First-principles data

LuCrO3 (space group Pnma); PBE0 (remark: not the ground state); maximum spin magnetic moment on a single atom 2.421 Bohr magnetons; vs measured: ordered moment = 2.5 μB (orthorhombic perovskite, for Cr, neutron diffraction)
Na3CoO3 (space group I-43m), -2.25% uniaxial deformation along [001]; DFT-PBE; maximum spin magnetic moment on a single atom 2.669 Bohr magnetons; energy difference ΔE with respect to the unstrained lattice 1.441 meV per atom; tension-positive uniaxial stress -1.235 GPa
NiPS3 (space group C2/m); PBE+D3(BJ); maximum spin magnetic moment on a single atom 1.079 Bohr magnetons; vs measured: ordered moment = 1.05 μB (monoclinic layered honeycomb, for Ni, quoted from earlier experiment)
TiFeO2F2 (space group C2/c); DFT-r2SCAN; maximum spin magnetic moment on a single atom 3.650 Bohr magnetons
CdMnTi2O6 (space group R3); PBE+U; maximum spin magnetic moment on a single atom 4.618 Bohr magnetons
perovskite TiFeO3, (100)-plane biaxial strain: +2%, cell clamped out of plane; DFT-PBEsol (remark: not the ground state); maximum spin magnetic moment on a single atom 3.593 Bohr magnetons; mean in-plane stress σ∥ (positive = tensile) 8.239 GPa; vs measured: unstrained TiFeO3 (R-3): ordered moment = 4 μB (for Fe, approximate, neutron diffraction)
Be3CoO4 (space group Amm2); r²SCAN+rVV10 (remark: not the ground state); maximum spin magnetic moment on a single atom 2.389 Bohr magnetons
GdScO3 (space group P3m1), at the lattice parameters of LaScO3; DFT-PBE; maximum spin magnetic moment on a single atom 6.764 Bohr magnetons
MgFe3Se4 (space group P-4m2), (110)-layered antiferromagnetic order; DFT-HSE06; maximum spin magnetic moment on a single atom 3.416 Bohr magnetons
CrTiN2 (space group P63/mmc); DFT-PBEsol; maximum spin magnetic moment on a single atom 1.652 Bohr magnetons
CsCrP2Se7 (space group C2); revPBE; maximum spin magnetic moment on a single atom 2.700 Bohr magnetons
VAlO3 (space group R-3); LAK; maximum spin magnetic moment on a single atom 1.848 Bohr magnetons
tetragonal perovskite PbVO3, (110)-layered antiferromagnetic order; DFT-HSE06; maximum spin magnetic moment on a single atom 0.999 Bohr magnetons
MgCoGe2O6 (space group C2/c); DFT-r2SCAN; maximum spin magnetic moment on a single atom 2.700 Bohr magnetons
KMnOF3 (space group Pbam); PBE+U; maximum spin magnetic moment on a single atom 3.470 Bohr magnetons
H4CoO2BrCl (space group Cm), spins ferromagnetic; TPSS; maximum spin magnetic moment on a single atom 2.587 Bohr magnetons
GdRu2 (space group Fd-3m), at the lattice parameters of GdFe2; DFT-PBEsol; maximum spin magnetic moment on a single atom 6.765 Bohr magnetons
NiAgCu2 (space group P-3m1); DFT-PBEsol (remark: doubtful); maximum spin magnetic moment on a single atom 0.189 Bohr magnetons; direction-averaged Drude plasma frequency 6.308 eV; Drude ħω_p (ab-plane component) 6.529 eV; c-axis Drude plasma frequency 5.841 eV
CoZn3Cr8O16 (space group C222); DFT-r2SCAN; maximum spin magnetic moment on a single atom 2.870 Bohr magnetons
TaFeSb (space group F-43m), at the lattice parameters of VFeSb; DFT (LDA); maximum spin magnetic moment on a single atom 0.000 Bohr magnetons
Re2MnO6 (space group P42/mnm); DFT-r2SCAN; maximum spin magnetic moment on a single atom 4.400 Bohr magnetons
Sr2NiTeO6 (space group I4/m); DFT-PBEsol (remark: not the ground state); maximum spin magnetic moment on a single atom 1.569 Bohr magnetons
Ba2Mn3As2O2 (space group I4/mmm), on the lattice of Ba2Zn3As2O2; HSEsol; maximum spin magnetic moment on a single atom 4.045 Bohr magnetons
K2Co2Zn4O7 (space group Pnnm); DFT-r2SCAN; maximum spin magnetic moment on a single atom 2.560 Bohr magnetons